Calculations on K substituting for Ca in Na3LiCa2N2I2 (Fmmm) (1 in 6) with DFT (PBEsol) yield a lattice constant a of 8.987 Å, a length of lattice vector b of 9.564 Å, a lattice parameter c of 9.895 Å, an average distance from the dopant site to its 2 nearest neighbors of 2.602 Å and a change in average atomic volume of 1.274 %.

Calculations on strontium nickel fluoride (SrNiF<sub>6</sub>) (R-3m, No. 166) with HSE06 hybrid DFT yield a lattice constant a of 7.179 Å, a lattice parameter c of 6.662 Å, a density of 4.361 g/cm3, a ⟨d<sub>NN</sub>⟩ of 1.877 Å and a shortest nearest-neighbor distance of 1.764 Å. Measurements on SrNiF6 (R-3m) find a = 7.074, c = 6.656 Å (diffraction).

Calculations on Fe replacing Ga (Fe<sub>Ga</sub>) (site 8 of 8) in ordered GaAs<sub>0.75</sub>Sb<sub>0.25</sub> (P1, No. 1) (1 in 16) with r2SCAN meta-GGA yield a lattice constant a of 4.038 Å, a length of lattice vector b of 7.094 Å, a lattice parameter c of 14.08 Å, an average distance from the dopant site to its 4 nearest neighbors of 2.461 Å and a change in average atomic volume of -0.376 %.

With r2SCAN meta-GGA, we obtain for ordered Sn<sub>0.2</sub>Si<sub>0.8</sub> (Imma, No. 74) a lattice constant a of 3.997 Å, a length of lattice vector b of 4.000 Å and a lattice parameter c of 28.46 Å.

With r2SCAN meta-GGA, we obtain for chalcopyrite AgGaS2 (I-42d) a lattice constant a of 5.752 Å. In the lab, AgGaS2 (I-42d) shows a = 5.753, c = 10.28 Å (chalcopyrite).

Calculations on Fe replacing Cu (Fe<sub>Cu</sub>) in Hf-Pd-Cu compound Hf<sub>4</sub>PdCu (Cmmm, No. 65) (1 in 6) with r2SCAN meta-GGA yield a lattice constant a of 4.517 Å, a length of lattice vector b of 11.11 Å, a lattice parameter c of 4.514 Å, an average distance from the dopant site to its 12 nearest neighbors of 2.941 Å and a change in average atomic volume of -0.485 %.

Calculations on Cl replacing F (Cl<sub>F</sub>) (site 1 of 2) in Cd<sub>4</sub>OF<sub>6</sub> (P4<sub>2</sub>/nmc, No. 137) (1 in 24) with HSE06 hybrid DFT yield a lattice constant a of 7.599 Å, a lattice parameter c of 5.495 Å, an average distance from the dopant site to its 4 nearest neighbors of 2.529 Å and a change in average atomic volume of 2.535 %.

With r2SCAN meta-GGA, we obtain for Au substituting for Cu in infinite-layer SrCuO2 (P4/mmm) (1 in 8) a lattice constant a of 3.949 Å, a lattice parameter c of 3.436 Å, an average distance from the dopant site to its 4 nearest neighbors of 2.048 Å and a change in average atomic volume of 1.810 %.